DFT results

At the r²SCAN+rVV10 level, KRe3O2N4 (Cm) shows a bulk modulus of 108 GPa.
At the HSE06 level, TaKS2 (P63/mmc) shows a calculated band gap E_g of 1.19 eV.
At the PBE level, V2SrCs4O8 (R-3m) shows an enthalpy of formation of -2.40 eV per atom.
At the r²SCAN level, B2 RhLu shows a shear modulus of 56 GPa and an E of 148 GPa.
At the r²SCAN+rVV10 level, WNBr3 (P-421m) shows a V/N of 25.5 Å3/atom.
At the r²SCAN level, RhMg2H6 (Fm-3m) shows a V/N of 7.9 Å3/atom.
At the r²SCAN level, AlZnAu2La2 (Pmc21) (no spin) shows an enthalpy of formation of -0.75 eV per atom.
Experiment gives KClO3 (P21/m) a volume of 17.05 Å³/atom (diffraction). At the PBE level, monoclinic KClO3 shows a V/N of 18.9 Å3/atom.
According to r²SCAN+U, VYbErO4 (P-421m) (remark: 4f moments left out; the magnetic order is undecided) has a net magnetization of 0.29 Bohr magnetons per atom.
According to r²SCAN+rVV10, BiKCs2Br6 (P-1) has an enthalpy of formation of -1.59 eV per atom.
At the r²SCAN level, Li3Ga2H12B (P1) shows an enthalpy of formation of -0.21 eV per atom.
At the r²SCAN+rVV10 level, Zn2(OH)4·5H2O (C2) shows a V/N of 8.0 Å3/atom.
According to PBE, AlRbSbCl7 (Cc) has a density ρ of 2.08 g/cm³, a formation energy ΔE_cp relative to the most competing phases of 9 meV atom⁻¹ and a cohesive energy per atom of 3.15 eV per atom.
Experimentally, ZrCaO3 (Pm-3m) has a volume of 12.99 Å³/atom (diffraction). At the HSE06 level, ZrCaO3 (R3c) shows a V/N of 13.2 Å3/atom.
Measurements on VBr2 (CdI2 type, P-3m1) find a Curie-Weiss temperature of -335 K (magnetic susceptibility). According to PBE force theorem, VBr2 (Pnn2) (transition: Néel) has a θ_CW (magnetic force theorem) of -285 K, a magnon bandwidth W (force theorem) of 119 meV and a magnon velocity from the magnetic force theorem of 25.6 km/s.
At the PBE level, ZnNa2S2 (Ibam) shows a V/N of 21.6 Å3/atom.